Calculated properties

V2AlC MAX phase in P63/mmc (+2% biaxial strain in the (0001) plane, other dimensions held) was studied in DFT (PBE), where its DOS near EF (about ±0.2 eV) equals 0.606 states/eV per atom, its E_strain equals 11.32 meV per atom and its direction-averaged in-plane stress σip (positive for tension) equals 7.430 GPa. CoCdZn2O4 in Pm was studied in DFT (PBE), where its formation energy from the elements equals -1.1 eV per atom. C₄GePb₅ in R3m was studied in DFT-LDA, where its average volume per atom equals 20 Å^3/atom. Within r2SCAN+SOC, layered perovskite LaLiO₄Ti is found to have a calculated lowest direct bandgap of 2.818 eV. Within revPBE, InO₃V in R3c (uniaxially strained by -3.6% along [0001]) is found to have a DOS near EF (about ±0.2 eV) of 0.578 states/eV per atom, an electron spin polarization in an energy window around EF of 95.90 % and a maximum site-projected spin moment of 1.740 Bohr magnetons. Al₂O₆SrTi in P4/mmm was studied in DFT (PBEsol), where its c33 equals 380.5 GPa, its c44 equals 117.8 GPa, its Poisson's ratio (Voigt–Reuss–Hill average) equals 0.235, its longitudinal sound velocity vl (polycrystalline) equals 8.724 km/s, its S-wave velocity of the polycrystalline material equals 5.133 km/s and its Debye temperature from elastic constants equals 791.2 K. In experiments on InGaO3 (P63/mmc), the volume is 11.42 Å³/atom (diffraction). InGaO3 in R-3 was studied in PET-OMAD-S (machine-learned potential), where its average volume per atom equals 11 Å^3/atom. Within rigid-ion Morse (force field), karrooite (MgTi2O5) in Cmcm (-2% biaxial strain in the (001) plane) is found to have an E_strain of 10.65 meV per atom and a direction-averaged in-plane stress σip (positive for tension) of -7.526 GPa. Al5In3P2N2Sb4 in Cm was studied in DFT (PBEsol), where its ρ_calc equals 4.842 g cm⁻³, its mean NN distance equals 2.275 angstrom, its unit-cell edge length a equals 13.39 angstrom, its b lattice parameter equals 7.507 angstrom, its unit-cell parameter c equals 9.728 angstrom and its lattice angle β of the conventional cell equals 132.2 degrees. BN₂Ni in P6̄m2 was studied in DFT-LDA (remark: doubtful), where its Fermi-surface average of vF equals 3.605 10⁵ m/s. Within PET-OMat-S (machine-learned potential), CoCuNi₂ in C2/m is found to have an average volume per atom of 11 Å^3/atom. Nb2MoVO8 in Cmm2 was studied in DFT (PBE) (remark: not the ground state; doubtful: the run may have ended in a false, metastable or unconverged electronic or spin state), where its DOS near EF (about ±0.4 eV) equals 0.556 states/eV per atom, its electron spin polarization in an energy window around EF equals 2.73 % and its maximum site-projected spin moment equals 0.080 Bohr magnetons. CGe₂Si in P3m1 was studied in PET-MAD-S 1.6 (machine-learned potential), where its average volume per atom equals 16 Å^3/atom. Na10GdSn12 in I-43m was studied in PBE+U, where its maximum site-projected spin moment equals 6.950 Bohr magnetons. Within DFT (PBEsol), GaAl6N7 in R3m is found to have a unit-cell edge length a of 3.108 angstrom, a unit-cell parameter c of 53.28 angstrom, a ρ_calc of 3.685 g cm⁻³, a mean NN distance of 1.897 angstrom, a shortest Al–X distance (X in the first shell) of 1.886 angstrom and a longest center-to-vertex distance in the Al coordination polyhedron of 1.901 angstrom. Experiment gives OZn (wurtzite, P63mc) a band gap of 3.37 eV. Within PBE+D3(BJ), BCT-OZn is found to have a calculated lowest direct bandgap of 0.789 eV. As measured, unstrained ThO2 (Fm-3m) has a static permittivity of 18.6 (bulk material). Within PBEsol+D3(BJ)-ATM, ThO2 in Fm-3m (-1% biaxial strain in the (001) plane) is found to have a total (electronic + ionic) dielectric constant of 19. As measured, Ag (Fm-3m) has a volume of 17.05 Å³/atom (293 K, diffraction). Ag was studied in PET-OMat-S (machine-learned potential), where its average volume per atom equals 18 Å^3/atom. LaTaTe in P4/nmm (at 8 GPa) was studied in PW91, where its calculated energy gap equals 0.0 eV. AgHfMgTl in F4̄3m was studied in PET-OMat-S (machine-learned potential), where its lowest zone-center optical phonon frequency (negative if imaginary) equals 84.95 cm-1. Measurements on CaO3Ru (Pnma) find a volume of 11.29 Å³/atom (diffraction). Within SevenNet-l3i5 (machine-learned potential), CaO₃Ru in I4/mcm is found to have an average volume per atom of 12 Å^3/atom. Ti2HfMoC4 in C2/m (+2.4% uniaxial strain along [010]) was studied in PET-OMAD-S (machine-learned potential), where its E_strain equals 6.675 meV per atom and its uniaxial stress (tension positive) equals 8.681 GPa. Within GLLB-SC, a sheet of GaS (in-plane uniaxial ε = +0.75%, ⊥ shortest lattice translation) is found to have a calculated lowest direct bandgap of 4.468 eV. Within Stillinger-Weber (force field), HgSSeZn in Pmm2 (+1.5% (001) biaxial strain) is found to have an average volume per atom of 24 Å^3/atom.